compound	space group	system	method	remark	calculated electronic band gap [eV]	experimental value
Ge3SSeTe	P3m1, trigonal	-	HSE03	-	0.61	-
(11-20) InGaAlAs3 surface	P3m1, trigonal	film 6.2 angstroms in thickness	hybrid DFT (HSE06)	-	1.03	-
(100) BAl2P2As surface	Imm2, orthorhombic	film 5.5 angstroms in thickness	PBE0@PBE	-	1.59	-
CdSiP2	-	thin film exposing the (11-20) face, thickness t ≈ 8 Å (ordered-cell indices), As substitution at the outermost P sites	DFT-PBE	-	0.50	-
(001) Fe surface	Fm-3m, cubic	film 6.8 angstroms in thickness	DFT-PBE	doubtful	0.00	bulk Fe (phase not stated): band gap = 0 eV (a metal, no gap)
InGaS3	R3c, rhombohedral	-	HSEsol	-	1.29	InGaS3 (P61): band gap = 2.73 eV (imaging spectroscopic ellipsometry)
(100) m-ZrO2 surface	-	film 10.1 angstroms in thickness	DFT-PBE	-	3.53	bulk ZrO2 (P21/c): band gap = 5.5 eV
(001) rutile SnO2 surface	P42/mnm, tetragonal	film 6.4 angstroms in thickness	revTPSS	-	1.01	bulk SnO2 (rutile, P42/mnm): band gap = 3.7 eV (0 K)